Formula; Space group; System; experiment; Method; Remark; Result
Pt3Ag2Cu; P-3m1; -; -; OFR2; -; density of states within about 0.2 eV of the Fermi energy 0.424 states/eV per atom
Ta5Ni; P2/m; -; -; EAM (force field); -; highest zone-center phonon frequency of the computed cell 179.3 1/cm
YGaAl3N5; Imm2; (100)-plane biaxial strain: +1%; -; SevenNet-l3i5 (machine-learned potential); -; "energy difference ΔE with respect to the unstrained lattice 2.671 meV per atom; average in-plane stress (tensile positive) 3.477 GPa"
VWN2; Pmm2; -; -; SCAN+rVV10; -; "density of states within about 0.2 eV of the Fermi energy 0.447 states/eV per atom; average Fermi velocity 4.096 10⁵ m/s"
orthorhombic SiSe2; -; at 0.5 GPa; SiSe2 (phase not stated) at ambient pressure: band gap = 2.4 eV; SG4; -; calculated E_g 1.59 eV
Hg5S4Se; Imm2; -; -; hybrid DFT (HSE06); -; calculated E_g 0.19 eV
Hf2Rh; I4/mcm; -; -; MACE-MPA-0 (machine-learned potential); -; lowest ω_opt(Γ) (< 0 if imaginary) 61.90 1/cm
ScInW2O8; P-3m1; -; -; PET-MAD-S 1.6 (machine-learned potential); -; "Hill-averaged shear modulus G_H 18.68 GPa; E_Hill 47.82 GPa; elastic stiffness coefficient c11 87.74 GPa; elastic stiffness coefficient c12 40.93 GPa; elastic stiffness coefficient c13 18.22 GPa; elastic stiffness coefficient c33 37.22 GPa"
TiGe2; I4/mmm; -; TiGe2 (Fddd): volume = 15.97 Å³/atom (diffraction); hybrid DFT (HSE06); -; mean atomic volume 15.9 Å3/atom
Hf2Ge; I4/mcm; -; -; r2SCAN+rVV10; -; formation energy from the elements -0.75 eV per atom
TaCu5; P4/mmm; -; -; DFT (r2SCAN); -; ρλ along the c-axis 12.22 10⁻¹⁶ Ω m²
NbHfC; P3m1; with the lattice vectors of NbWC; -; DFT-PBEsol; -; "ab-plane ρ × λ 7.878 10⁻¹⁶ Ω m²; ρλ along the c-axis 10.89 10⁻¹⁶ Ω m²"
HfSSe; P3m1; under biaxial strain of -2.4% in the (0001) plane, other dimensions fixed; -; PBE0-1/3; -; calculated min. direct gap 2.867 eV
Ni3AgAu2In6; R-3; +4.5% biaxial strain in the (0001) plane; -; DFT (r2SCAN); -; "lattice constant a 7.559 Å; c lattice constant 15.23 Å; density ρ 9.033 g/cm³; mean distance to the closest neighbouring atom 2.624 Å; shortest In–X distance (X in the first shell) 2.711 Å; longest In bond length in the first coordination shell 2.948 Å"
AsSeCl; P2_1/m; -; -; DD-r2SCANH; -; calculated E_g 1.72 eV
Ti2AlSn; I-4m2; -; -; PET-OMat-S (machine-learned potential); -; "Hill-averaged shear modulus G_H 60.31 GPa; E_Hill 152.9 GPa; elastic stiffness coefficient c11 174.5 GPa; elastic stiffness coefficient c12 125.2 GPa; elastic stiffness coefficient c13 42.81 GPa; elastic stiffness coefficient c33 217.5 GPa"
NaKCl2; R-3m; -; -; HSE12s; -; calculated E_g 6.49 eV
MgLu2N; P6_3/mmc; -; -; DFT-PBEsol; -; density of states within about 0.2 eV of the Fermi energy 0.926 states/eV per atom
GaB2As3; P3m1; -; -; DFT-PBEsol; -; formation energy from the elements 0.06 eV per atom
Hg4SSeTe2; P-42m; -; -; DFT-PBEsol; -; mean atomic volume 30.7 Å3/atom
AuBO2; C2/c; -; -; rVV10; -; direction-averaged hole mass m_h (harmonic mean) 1.705 mₑ
CaTaVO6; Cm; -; -; DFT-PBEsol; -; "mean clamped-ion dielectric constant 3.446; isotropically averaged refractive index n(λ → ∞) 1.856"
YZn2Ga; Amm2; -; -; DFT (r2SCAN); -; "total EPC strength λ 0.344; electron mean free path λ (300 K) 8.053 nm"
Sn3GeO8; P-4m2; -; -; SevenNet-l3i5 (machine-learned potential); -; mean atomic volume 13.4 Å3/atom
Al2InGa2As5; Cm; (010)-plane biaxial strain: -2.4%; -; PET-OMAD-S+D3(BJ) (machine-learned potential); without LO-TO splitting; highest-frequency Γ mode without LO–TO splitting 380 1/cm
SrZn2Cl4F2; C2/m; -; -; SevenNet-0+D3(BJ) (machine-learned potential); doubtful: the cell and its end members may not have kept one structure; mixing enthalpy with respect to C2/m SrZn2F6 and C2/m SrZn2Cl6 40.87 meV per atom
SrHgAsI; R-3m; -; -; PET-OMat-S+D3(BJ) (machine-learned potential); -; mean atomic volume 32.3 Å3/atom
NbCoMo4; Cmm2; (001)-plane biaxial strain: +1.6%; -; DFT (r2SCAN); -; "longest Co bond length in the first coordination shell 2.875 Å; strain perpendicular to the (001) plane -1.546 %"
Hf2CrIn; P4/mmm; +1.6% [100] uniaxial strain; -; DFT (r2SCAN); -; "c lattice constant 6.808 Å; density ρ 11.41 g/cm³; mean distance to the closest neighbouring atom 2.854 Å; shortest Cr–X distance (X in the first shell) 2.787 Å; longest Cr bond length in the first coordination shell 2.787 Å; average transverse strain -0.553 %"
CaNi2InZn2; P-3m1; -; -; DFT (LDA); -; "elastic stiffness coefficient c33 77.79 GPa; elastic stiffness coefficient c44 39.37 GPa; ν_H 0.289; aggregate compressional wave velocity V_P 4.439 km/s; speed of sound (shear waves, polycrystal) 2.420 km/s; θ_D from the mean sound velocity 316.4 K"
PdSnF6; R-3; -; -; DFT-PBEsol; -; lowest ω_opt(Γ) (< 0 if imaginary) 54.04 1/cm
V2TaSn; Cmcm; (001)-plane biaxial strain: -0.75%; -; DFT (r2SCAN); -; mean atomic volume 16.1 Å3/atom